Crystal & Symmetry & expt. & Functional & Mean atomic volume [A^3/atom] \\
\hline
ErCoSi2 & I41/amd & - & r2SCAN+rVV10 & 16 \\
trigonal As1 Br4 S1 Zr4 & P$\bar{3}$m1, trigonal & - & vdW-DF3-opt2 & 24 \\
cubic ordered Ba$_{0.25}$Ca$_{0.75}$ZrO$_3$ & Im$\bar{3}$, cubic & - & DFT (r2SCAN) & 13 \\
tetragonal Ca1 Hf2 Hg2 Ta1 & P4/mmm, tetragonal & - & DFT (r2SCAN) & 22 \\
orthorhombic K2 P2 Si1 & Ibam, orthorhombic & - & r2SCAN+rVV10 & 27 \\
triclinic H3 Rb1 Se10 Si4 & P1, triclinic & - & r2SCAN+rVV10 & 28 \\
tetragonal Li1 Pd2 Zr1 & P4/mmm, tetragonal & - & DFT (r2SCAN) & 16 \\
rhombohedral Br1 Ge2 La2 & R$\bar{3}$m, rhombohedral & - & r2SCAN+rVV10 & 27 \\
orthorhombic RbAu (rubidium auride) & P2$_1$2$_1$2$_1$, orthorhombic & RbAu (Pm-3m): volume 34.64 Å³/atom (diffraction) & DFT (r2SCAN) & 34 \\
Cu2WS4 & P-42m & - & r2SCAN+D4 & 22 \\
hexagonal Al3 B8 Nb1 & P6/mmm, hexagonal & - & DFT (PBEsol) & 9 \\
tetragonal Li1 Mg2 Ni2 Sb2 & P$\bar{4}$m2, tetragonal & - & DFT (r2SCAN) & 17 \\